Calculated properties

| Compound | Space group | System | Functional | Remark | Result | experimental value |
|---|---|---|---|---|---|---|
| CaSnGeP2 | R3m, No. 160 | - | rev-vdW-DF2 | doubtful | 589 nm refractive index 4.677 | - |
| V3Mo3Al | P-1, No. 2 | - | HSE06 hybrid DFT | doubtful: it includes the strain energy of another functional's geometry | ΔH_f -0.17 eV/atom | - |
| barium ruthenium trioxide | Imma, No. 74 | - | SevenNet-0 (machine-learned potential) | - | cell volume per atom 13.5 Å^3/atom | BaRuO3 (R-3m): volume = 13.78 Å³/atom (diffraction) |
| HfTi2C(100) surface | Cmmm, No. 65 | film thickness 6.9 Å | BLYP | doubtful: it includes the strain energy of another functional's geometry | surface energy σ 1.57 J/m2 | - |
| Mg2Pd4AuBi(11-20) surface | R-3m, No. 166 | film thickness 4.5 Å | AM05 | - | WF 3.97 eV | - |
| Sc3RuCoAl2Ga2 | Pm, No. 6 | - | DFT (PBEsol) | - | DOS within ~0.4 eV of E_F 0.564 states/eV per atom; ΔE_mix vs. P-6 Sc3RuCoGa4 and P-6 Sc3RuCoAl4 -25.62 meV/atom | - |
| CsMgInAs2 | C2/m, No. 12 | neutral arsenic vacancy (V_As) (3-fold site), relative to the pure elements, supercell of 30 atoms | DFT-LDA | doubtful: it includes the strain energy of another functional's geometry | formation energy E_f 1.57 eV | - |
| Rb2NaRhCl6 | P-3m1 | (11-20) surface, 10.4 Å film | HSE06 hybrid DFT | - | ionization potential (IP) 7.01 eV | - |
| InGa3N2As2 | P3m1, No. 156 | neutral arsenic vacancy (V_As) (next to 1 Ga and 3 In), relative to the pure elements, supercell of 32 atoms | DFT (PBEsol) | - | formation energy E_f -0.60 eV | - |
| Cu3Ga3Se2Te4 | Cc, No. 9 | - | mTASK | - | computed maximum gap around the Fermi energy 0.834 eV; computed electronic gap between occupied and empty levels 0.834 eV | - |
| V3Ru2 | P4/mmm, No. 123 | - | vdW-DF3-opt1 | doubtful: it includes the strain energy of another functional's geometry | ΔH_f -0.26 eV/atom | - |
| Hf6MnAs2 | P-62m | P substituting for As, 1 in 6 | HSE06 hybrid DFT | - | DOS within ~0.4 eV of E_F 0.437 states/eV per atom; DOS spin polarization near E_F 17.61 %; total spin magnetic moment of the cell 10.49 μB; highest spin magnetic moment among all atomic sites 3.527 μB | - |
| AuSbS2(100) surface | P-1, No. 2 | film thickness 10.7 Å | HSE12 | doubtful: it includes the strain energy of another functional's geometry | surface energy σ 0.09 J/m2 | - |
| Sc2GaAlN4 | I-4, No. 82 | neutral nitrogen self-interstitial (N_i), relative to the pure elements, supercell of 32 atoms | r2SCAN meta-GGA | - | formation energy E_f 2.62 eV | - |
| Zr5Ti5Ge6 | Amm2, No. 38 | - | DFT (PBEsol) | - | DOS within ~0.4 eV of E_F 0.635 states/eV per atom | - |
| Hf4NbZn5(101) surface | P4/mmm, No. 123 | film thickness 6.5 Å | DFT (PBEsol) | - | computed bandgap 0.00 eV | - |